First-principles data

DFT-PBEsol gives MnPt2CoB2 (Cm) (+3.6% biaxial strain in the (001) plane) a first-shell B bond distance (max.) of 1.966 Å and a strain component in the direction normal to (001) of -4.298 %. PBE+D3(BJ) predicts that Na2SrSnO4 (sodium strontium tin oxide) (P-6m2) (+1.6% [0001] uniaxial strain) has a calculated Eg (direct) of 1.175 eV. DFT-PBE gives La2O2Se (P-3m1) (under biaxial strain of -2% in the (0001) plane) a ΔE vs. the undeformed cell of 9.136 meV per atom and an average in-plane stress (tensile positive) of -3.548 GPa. DFT-PBE gives cubic perovskite CaMoO3 (Pm-3m) (at 3 GPa) an a of 3.936 Å, a ρ_calc of 5.010 g/cm3, a mean nearest-neighbor separation of 2.131 Å, a minimum distance from Mo to its nearest neighbors of 1.968 Å, a first-shell Mo bond distance (max.) of 1.968 Å and a volume strain εV of -1.531 %. When CaMoO3 (perovskite type, Pnma) at ambient pressure is measured, the density is 5.171 g/cm³ (X-ray cell volume). PET-MAD-S 1.6 (machine-learned potential) gives rock-salt GeTe a cell volume per atom of 26.7 Å3/atom. When it is measured, the volume is 26.81 Å³/atom (diffraction). DFT-PBEsol gives TiMo2B6 (titanium molybdenum boride) (R-3m) a N(E) within ~0.2 eV of EF of 0.421 states/eV per atom, a G_VRH of 194.1 GPa, a VRH-averaged elastic modulus E of 477.8 GPa, a stiffness matrix element C11 of 625.4 GPa, a stiffness matrix element C12 of 125.9 GPa and a stiffness matrix element C13 of 194.0 GPa. revPBE predicts that hcp Co (P63/mmc) has a lowest q = 0 optical phonon frequency ν_opt (minus sign if imaginary) of 156.2 cm⁻¹. rev-vdW-DF2 predicts that WMoS4 (tungsten molybdenum sulfide) (P-6m2) has a cell volume per atom of 17.9 Å3/atom. DFT-PBEsol predicts that cubic BaTiO3 (under biaxial strain of +0.75% in the (001) plane) has an electron effective mass m* of 0.57 m0. In experiments on BaTiO3 (P4mm), the electron mass is 6.5 m_e (n-type). PBE+D3 gives B1 MgO (P = 4.5 GPa) a calculated E_gap of 4.98 eV. Measurements on MgO (rock-salt, Fm-3m) at ambient pressure find a band gap of 7.8 eV (approximate). GW (G0W0@PBE) predicts that InScN2 (P-4m2) (on the lattice of GaScN2) has a calculated Eg (direct) of 3.438 eV. rev-vdW-DF2 predicts that Sn2Si4C5Ge (P3m1) has an a of 3.173 Å, a lattice parameter c of 19.19 Å, a ρ_calc of 4.787 g/cm3 and a mean nearest-neighbor separation of 1.995 Å.